{"formula": "Sr5Pt4Sb4Cl2", "sg": "R-3m", "xc": "r2SCAN+rVV10", "V/N [Å3/atom]": 27.1}
{"formula": "InGaTe2", "sg": "P63mc", "xc": "r2SCAN+rVV10", "V/N [Å3/atom]": 32.9}
{"formula": "Ba3In2Sn2Br2", "sg": "P6_3/mmc", "xc": "DFT-PBEsol", "V/N [Å3/atom]": 34.3}
{"formula": "NbGa2Al", "sg": "I4/mmm", "xc": "DFT-r2SCAN", "V/N [Å3/atom]": 15.5}
{"formula": "RbYSiS4", "sg": "P21", "xc": "DFT-r2SCAN", "V/N [Å3/atom]": 25.9}
{"formula": "Pd3AuS4", "sg": "Cmmm", "xc": "DFT-r2SCAN", "V/N [Å3/atom]": 19.6}
{"formula": "NaBa4SiS4", "sg": "I-4", "xc": "DFT-r2SCAN", "V/N [Å3/atom]": 31.7}
{"formula": "NiPtP4", "sg": "P2_1/c", "xc": "DFT-r2SCAN", "V/N [Å3/atom]": 14.6}
{"formula": "SrTa2O6", "sg": "Aea2", "xc": "DFT-HSE06", "V/N [Å3/atom]": 13.5, "measured": "SrTa2O6 (Pnma): volume 13.12 Å³/atom (diffraction)"}
{"formula": "K2Na4(O2)3", "sg": "Pbca", "xc": "r2SCAN+rVV10", "V/N [Å3/atom]": 14.5}
{"formula": "Cs2Sc6Te9", "sg": "P-62m", "xc": "r2SCAN+rVV10", "V/N [Å3/atom]": 33.3}
{"formula": "Mg6GeSe8", "sg": "Fm-3m", "xc": "DFT-r2SCAN", "V/N [Å3/atom]": 21.6}
{"formula": "Ca2(CN2)F2", "sg": "P-3m1", "xc": "r2SCAN+rVV10", "V/N [Å3/atom]": 13.9}
{"formula": "Sc2PdSb2", "sg": "R3m", "xc": "r2SCAN+rVV10", "V/N [Å3/atom]": 23.0}
{"formula": "Y12O12(CN2)4TeSe", "sg": "P2/m", "xc": "DFT-r2SCAN", "V/N [Å3/atom]": 15.1}
{"formula": "Cu3CrS4", "sg": "P-43m", "xc": "DFT-r2SCAN", "V/N [Å3/atom]": 19.5}
{"formula": "Cs2Au", "sg": "P42/mnm", "xc": "DFT-r2SCAN", "V/N [Å3/atom]": 65.7}
{"formula": "Co2VAl", "sg": "Fm-3m", "xc": "DFT-r2SCAN", "V/N [Å3/atom]": 11.7}
{"formula": "Mn2Ga2S5", "sg": "P-3m1", "xc": "r2SCAN+rVV10", "V/N [Å3/atom]": 19.7}
{"formula": "TiNb4S4", "sg": "C2/m", "xc": "DFT-r2SCAN", "V/N [Å3/atom]": 17.1}
{"formula": "Na2DyReO6", "sg": "P2_1/c", "xc": "DFT-r2SCAN", "V/N [Å3/atom]": 12.5}
{"formula": "Ba4MnIr4Cu", "sg": "P2/m", "xc": "DFT-r2SCAN", "V/N [Å3/atom]": 33.1}
{"formula": "Ti5O4", "sg": "I4/m", "xc": "DFT-r2SCAN", "V/N [Å3/atom]": 10.4}
{"formula": "PdTi16V7O40", "sg": "P-1", "xc": "r2SCAN+U", "V/N [Å3/atom]": 10.8}
{"formula": "Cs15NaPd8I16Cl32", "sg": "Imm2", "xc": "HSEsol", "V/N [Å3/atom]": 32.5}
{"formula": "Ge3SbTe2", "sg": "P3m1", "xc": "DFT-r2SCAN", "V/N [Å3/atom]": 27.5}
{"formula": "Cr5IrTa6O24", "sg": "P2/m", "xc": "r2SCAN+U", "V/N [Å3/atom]": 10.9}
{"formula": "BaBe2(PO4)2", "sg": "P-3", "xc": "DFT-r2SCAN", "V/N [Å3/atom]": 12.7}
{"formula": "Si6O5(PO4)5", "sg": "P1", "xc": "DFT-r2SCAN", "V/N [Å3/atom]": 12.2}
{"formula": "Zr4Ni4SnGe3", "sg": "P-43m", "xc": "r2SCAN+rVV10", "V/N [Å3/atom]": 17.2}
{"formula": "CeZr2CN2", "sg": "C2/m", "xc": "DFT-PBEsol", "V/N [Å3/atom]": 13.3}
{"formula": "PbAu8In7Se16", "sg": "P-4", "xc": "DFT-r2SCAN", "V/N [Å3/atom]": 29.2}